Calculated properties

At the DFT-r2SCAN level, Y_Ba (9-fold site) in tetragonal Ba3Hf2O7 [I4/mmm] (1/6 substitution) shows a calculated largest energy gap near the Fermi level of 3.481 eV and a calculated HOMO-LUMO energy gap ΔEHL of 0.221 eV.
At the DD-RSH-CAM level, M'-YTaO4 [P2/c] shows a calculated largest energy gap near the Fermi level of 7.053 eV and a calculated HOMO-LUMO energy gap ΔEHL of 7.053 eV. In experiments on it, the optical gap is 5.1 eV (at an unstated temperature, from absorption and luminescence, on a powder).
At the DFT-HSE06 level, Te_Co^0 in orthorhombic CoGeTe [Pbca] (24-site supercell) (remark: doubtful: a missing or small moment may come from starting with too little spin, or none) shows a calculated largest energy gap near the Fermi level of 0.255 eV, a calculated HOMO-LUMO energy gap ΔEHL of 0.000 eV, a total spin moment per cell of 0.000 μ_B and a largest atomic spin magnetic moment of 0.001 μ_B. When undoped CoGeTe (orthorhombic, Pbca) is measured, the band gap is 0.6 eV (approximate).
According to evGW@r2SCAN, Se substituting for O (site 3 of 3) in Na3InP2O8 [C2/m] (1 in 24) has a calculated largest energy gap near the Fermi level of 6.522 eV and a calculated HOMO-LUMO energy gap ΔEHL of 6.522 eV.
According to r2SCAN+rVV10, Ge_Nb in scheelite LaNbO4 (1/8 substitution) has a calculated largest energy gap near the Fermi level of 4.482 eV and a calculated HOMO-LUMO energy gap ΔEHL of 0.000 eV. Measurements on undoped LaNbO4 (monoclinic fergusonite, C2/c) find a band gap of 4.35 eV (powder, UV-vis diffuse reflectance).
At the HSE03 level, monoclinic KCr5Se8 [C2/m] shows a calculated largest energy gap near the Fermi level of 0.780 eV, a calculated HOMO-LUMO energy gap ΔEHL of 0.780 eV and a largest atomic spin magnetic moment of 3.159 μ_B.
According to revPBE0, Zr substituting for Ti in TiRhCuSn [F-43m] (1 in 8) has a calculated largest energy gap near the Fermi level of 0.880 eV and a calculated HOMO-LUMO energy gap ΔEHL of 0.880 eV.
At the r2SCAN0 level, Al_Cd in monoclinic Rb2CdSbH [P2_1/m] (1/6 substitution) shows a calculated largest energy gap near the Fermi level of 1.957 eV, a calculated HOMO-LUMO energy gap ΔEHL of 1.957 eV, a total spin moment per cell of 1 μ_B and a largest atomic spin magnetic moment of 0.048 μ_B.
According to DFT-HSE06, a neutral S interstitial in Cd6S5Se [R3] (24-atom cell) has a calculated largest energy gap near the Fermi level of 1.873 eV and a calculated HOMO-LUMO energy gap ΔEHL of 1.873 eV.
At the DFT-r2SCAN level, Cl substituting for N (site 3 of 3) in Y2C3N6 [C2/m] (4.17% Cl) shows a calculated largest energy gap near the Fermi level of 2.799 eV and a calculated HOMO-LUMO energy gap ΔEHL of 2.799 eV.
At the PBEsol+D3 level, Vac_Mg^0 in a sheet of Mg2SeI2 (35-site supercell) shows a calculated largest energy gap near the Fermi level of 2.758 eV and a calculated HOMO-LUMO energy gap ΔEHL of 0.000 eV.
According to HSE06@PBE, Ga_Al^0 (site 1 of 3) in rhombohedral ordered Ga0.25Al0.75As [R3m] (biaxial ε∥ = -2% in (0001) ({111} in cubic indices), 32 atoms/cell) has a calculated largest energy gap near the Fermi level of 1.841 eV and a calculated HOMO-LUMO energy gap ΔEHL of 1.841 eV. As measured, undoped Ga0.25Al0.75As (alloy, F-43m) has a band gap of 2.0 eV (300 K, indirect, Schottky barrier photoresponse).
According to DFT-HSE06, Se_W in scheelite SrWO4 (1/4 substitution) has a calculated largest energy gap near the Fermi level of 6.056 eV and a calculated HOMO-LUMO energy gap ΔEHL of 6.056 eV.
According to DFT-PBEsol, Pb_In in monoclinic ordered HgIn0.5Al0.5Cl2 [Cm] (1/4 substitution) has a calculated largest energy gap near the Fermi level of 0.632 eV and a calculated HOMO-LUMO energy gap ΔEHL of 0.000 eV.
According to DFT-PBEsol, alpha-WO3 [P4/ncc] has a calculated largest energy gap near the Fermi level of 0.534 eV and a calculated HOMO-LUMO energy gap ΔEHL of 0.534 eV. When WO3 (monoclinic) is measured, the band gap is 2.6 eV (approximate value).
At the DFT-PBEsol level, Sn_Ga (site 1 of 2) in trigonal Ga2AlN3 [P31m] (1/12 substitution) shows a calculated largest energy gap near the Fermi level of 2.117 eV and a calculated HOMO-LUMO energy gap ΔEHL of 0.000 eV. As measured, Ga2AlN3 (alloy, P63mc) has a band gap of 4.09 eV (film, photoluminescence peak).
According to DFT (LDA), Vac_Se^0 (next to 2 Mg and 4 Pb) in triclinic MgPbSe2 [P-1] (32-site supercell) has a calculated largest energy gap near the Fermi level of 0.459 eV and a calculated HOMO-LUMO energy gap ΔEHL of 0.459 eV.
At the DFT-HSE06 level, monoclinic H3GaNF3 [C2] shows a calculated largest energy gap near the Fermi level of 7.559 eV and a calculated HOMO-LUMO energy gap ΔEHL of 7.559 eV.
According to DD-RSH-CAM, a neutral As-on-Al antisite (site 1 of 2) in Ga4Al2PAs5 [P1] (24-atom cell) has a calculated largest energy gap near the Fermi level of 0.395 eV and a calculated HOMO-LUMO energy gap ΔEHL of 0.395 eV.
According to DFT-HSE06, Cd substituting for In (site 1 of 3) in In3GaAl3P7 [Imm2] (1 in 6) has a calculated largest energy gap near the Fermi level of 1.769 eV and a calculated HOMO-LUMO energy gap ΔEHL of 0.000 eV.
According to PBEsol0, Sr2CdO3 [Imm2] has a calculated largest energy gap near the Fermi level of 3.524 eV and a calculated HOMO-LUMO energy gap ΔEHL of 3.524 eV.
According to DFT-PBEsol, Na substituting for Sc in scheelite-type ScVO4 [I41/a] (1 in 4) has a calculated largest energy gap near the Fermi level of 2.244 eV and a calculated HOMO-LUMO energy gap ΔEHL of 0.000 eV. Experimentally, undoped ScVO4 (I41/amd) has an optical gap of 3.49 eV (77 K, lowest band of the luminescence excitation spectrum).
According to DFT-HSE06, Co_In in thortveitite-type In2Si2O7 (1/6 substitution) has a calculated largest energy gap near the Fermi level of 3.014 eV, a calculated HOMO-LUMO energy gap ΔEHL of 3.014 eV, a total spin moment per cell of 4 μ_B and a largest atomic spin magnetic moment of 3.236 μ_B.
According to DFT-HSE06, Cu substituting for Hg in HgCN2 [P21/c] (1 in 8) (remark: doubtful) has a calculated largest energy gap near the Fermi level of 2.071 eV.